r²SCAN+rVV10 gives NiInF6 (R-3) (ε = +3% along [0001], all other strain components zero) a theoretical energy band gap of 0.87 eV.

HSE06 gives α-RbN3 (I4/mcm) a theoretical energy band gap of 5.50 eV.

HSE06 gives MgZnNa2F6 (Fm-3m) a theoretical energy band gap of 7.21 eV.

r2SCAN predicts that BiCo4In4Sb3 (P-43m) has a lowest optical-branch frequency at the BZ center (negative for an imaginary mode) of 61.30 cm⁻¹.

SCAN+rVV10 gives CrC4 (P4/mnc) an enthalpy of formation of 0.87 eV atom⁻¹.

MACE-MPA-0 (machine-learned potential) gives Cu3SrO4 (Cmmm) (-1% [010] uniaxial strain) a V/N of 13.8 Å³ per atom.

MACE-MPA-0 (machine-learned potential) predicts that Ga4NAs2Sb (I-42m) has a Voigt–Reuss–Hill shear modulus of 30.59 GPa, a polycrystalline Young's modulus (Hill) of 78.50 GPa, an elastic modulus C11 of 94.02 GPa, an elastic modulus C12 of 46.98 GPa, an elastic modulus C13 of 45.45 GPa and an elastic modulus C33 of 80.69 GPa.

PET-MAD-S 1.6 (machine-learned potential) predicts that InAl3N4 (P-43m) has a V/N of 11.6 Å³ per atom.

LDA gives SnPbSSe (R3m) (+2.4% (0001) biaxial strain) an E(ε) − E(0) of 7.604 meV/atom and a ⟨σ_∥⟩ (tension positive) of 2.006 GPa.

r2SCAN gives SrBa5S2Se4 (C2/m) a lowest optical-branch frequency at the BZ center (negative for an imaginary mode) of 61.25 cm⁻¹.

HSE06 predicts that Ta2AgPt5 (P4/mmm) has a V/N of 15.6 Å³ per atom.

HSE06 gives Au2MoZr3 (P4/mmm) a D(E) averaged from about 0.2 eV below to about 0.2 eV above E_F of 0.815 states/eV per atom.

HSE06 gives Mn2SnS6 (P-3m1) (in the unit cell of TiMn2S6) a theoretical energy band gap of 0.40 eV.

r2SCAN gives Y6SbAs3Se2 (C2) a ρ of 5.678 g/cc, a ⟨d_NN⟩ of 2.888 Å, a lattice constant a of 7.188 Å, a lattice constant b of 12.47 Å, a unit cell dimension c of 7.180 Å and a β angle of the conventional unit cell of 109.4 deg.

PBEsol predicts that Mg2SiTe4 (I-42m) (remark: doubtful) has a directionally averaged hole effective mass (harmonic mean) of 0.581 m₀.

PET-OMat-S+D3(BJ) (machine-learned potential) predicts that AgLuS2 (C2) has a lowest optical-branch frequency at the BZ center (negative for an imaginary mode) of 48.71 cm⁻¹, a κ_l,avg (300 K) of 1.788 W m⁻¹ K⁻¹ and an orientation-averaged phonon thermal conductivity at 300 K for isotopically pure material of 1.791 W m⁻¹ K⁻¹.

r²SCAN+D3(BJ) predicts that In2Y2Se5S (Cm) (-1.5% [001] uniaxial strain) has a lowest optical-branch frequency at the BZ center (negative for an imaginary mode) of 28.52 cm⁻¹.

PBEsol predicts that vacancy-ordered double perovskite cesium hexabromozirconate (Fm-3m) has an ε_s of 7.6.

LC-ωPBE gives Pb2Li2S3 (C2/m) a V/N of 22.6 Å³ per atom.

SevenNet-l3i5+D3(BJ) (machine-learned potential) predicts that argutite (germanium(IV) oxide) (remark: without LO-TO splitting) has a highest Γ-point phonon frequency of 813 cm⁻¹. In experiments on it, the highest zone-centre phonon is 873 cm⁻¹ (rutile-type, 300 K, micro-Raman spectroscopy).

SevenNet-0 (machine-learned potential) gives Mg2CoSn (P63/mmc) (+2% uniaxial strain along [11-20], other dimensions held) (remark: without LO-TO splitting) a highest Γ-point phonon frequency of 285 cm⁻¹.

rMS-RPBEl predicts that Pb2ZnSe3 (P-3m1) (remark: doubtful: it includes the strain energy of another functional's geometry) has an enthalpy of formation of -0.36 eV atom⁻¹.

PBEsol gives Ag4Ti3 (I4/mmm) a V/N of 16.4 Å³ per atom.

r2SCAN predicts that NbScBa2O6 (C2/m) (in the unit cell of Sr2ScNbO6) has a lowest optical-branch frequency at the BZ center (negative for an imaginary mode) of 93.97 cm⁻¹, an average electronic part of the relative permittivity of 4.781 and a n_avg (long-wavelength limit, mean over directions) of 2.187.

r²SCAN+SOC predicts that Ga2Al2Ti2Lu (Imm2) has a V/N of 17.4 Å³ per atom.

PBEsol predicts that SnGa2ZnN4 (I-42m) (remark: doubtful) has an ε_s of 12.3.

PBEsol predicts that Sn2AgSb (R3m) has a B_0 of 59 GPa.

r2SCAN gives FrCoF6 (R-3) (remark: without LO-TO splitting) a highest Γ-point phonon frequency of 871 cm⁻¹.

PET-OMAD-S (machine-learned potential) gives B2PSb (R3m) (remark: without LO-TO splitting) a highest Γ-point phonon frequency of 769 cm⁻¹.

DD-PBE0 gives Sc2ZnGeO6 (R3) a theoretical energy band gap of 5.85 eV.

rSCAN gives SnPb3S4 (P4/mmm) a V/N of 26.1 Å³ per atom.

r2SCAN predicts that AlZr3C (Pm-3m) has a D(E) averaged from about 0.2 eV below to about 0.2 eV above E_F of 0.431 states/eV per atom.